Calculated properties

At the GGA-PBE level, WRh3 [P63/mmc] shows an energy of formation of -0.3 eV per atom.
At the r²SCAN level, a neutral Ni vacancy (site 2 of 2) in CoNi3Si8 [Cmmm] (24-atom cell, from the pure elements) (remark: doubtful: it includes the strain energy of another functional's geometry) shows a defect formation energy of 2.8 eV.
According to GGA-PBEsol, rock-salt KCl [Fm-3m] has a volume of 30 Å³ per atom. Measurements on KCl (Fm-3m) find a volume of 30.94 Å³/atom (diffraction).
According to r²SCAN, a (100)-oriented MnFeNi$_{2}$ surface [I$\bar{4}$m2] (t$_{film}$ = 5.3 Å) (remark: doubtful: it includes the strain energy of another functional's geometry) has a surface energy of 2.3 J/m².
According to SevenNet-l3i5 (machine-learned potential), a neutral Ga vacancy in a sheet of GaS (36-atom cell, S-rich) has a defect formation energy of 1.5 eV.
At the GGA-PBEsol level, SnZnSeTe [R3m] shows a density of states within about 0.4 eV of the Fermi level of 0.229 states/eV per atom.
According to PW91, a slab model of the (110) surface of AlRu (ca. 8 Å thick, outermost aluminum exchanged for titanium) has a calculated band gap of 0.0 eV.
According to GGA-PBEsol, W$_{2}$Mo [I4/mmm] has a lattice constant a of 3.147 Å, a lattice constant c of 9.444 Å, a density of 16.46 g/cm³, a mean distance to the nearest neighbour of 2.725 Å and a shortest distance between two atoms of 2.725 Å.
At the vdW-DF-C09 level, a neutral Ta-site vacancy (V$_{Ta}$) in TaWAl$_{6}$ [P4/mmm] (32-site supercell) (remark: doubtful) shows a density of states within about 0.4 eV of the Fermi level of 0.398 states/eV per atom.
According to GGA-PBE, Ga replacing Si (Ga$_{Si}$) in Y$_{2}$AlSi$_{2}$ [C2/m] (site fraction 1/14) has a substitution energy of 0.5 eV.
According to WC, a neutral Al-on-Rh antisite defect (Al$_{Rh}$) in RhAl$_{3}$ [Pm$\bar{3}$m] (32-site supercell) has a density of states within about 0.4 eV of the Fermi level of 0.326 states/eV per atom.
According to PBE+D3(BJ), a two-dimensional (2D) nanosheet of Hf$_{2}$ZrS$_{2}$Se$_{4}$ [Cm] (N = 2 layers) has a cleavage energy of 0.4 J/m².
According to GGA-PBE, Ag2GaSn [P-6m2] has a lattice constant a of 3.226 Å, a lattice constant c of 9.076 Å, a density of 8.202 g/cm³, a mean distance to the nearest neighbour of 2.852 Å and a shortest distance between two atoms of 2.765 Å.
At the GGA-PBEsol level, F replacing O (F$_{O}$) (site 3 of 4) in ordered Mg$_{0.75}$Zn$_{0.25}$O [Pmm2] (site fraction 1/16) shows a substitution energy of 0.8 eV.
At the GGA-PBE level, a (010)-oriented m-HfO$_{2}$ surface (t$_{film}$ = 5.2 Å) (remark: doubtful: it includes the strain energy of another functional's geometry) shows a surface energy of 2.5 J/m².
At the HSE level, a two-dimensional (2D) nanosheet of In$_{4}$Se$_{2}$TeS (remark: doubtful: it includes the strain energy of another functional's geometry) shows an energy of mixing from In2SeS and In2SeTe as such sheets of -3.394 meV/atom.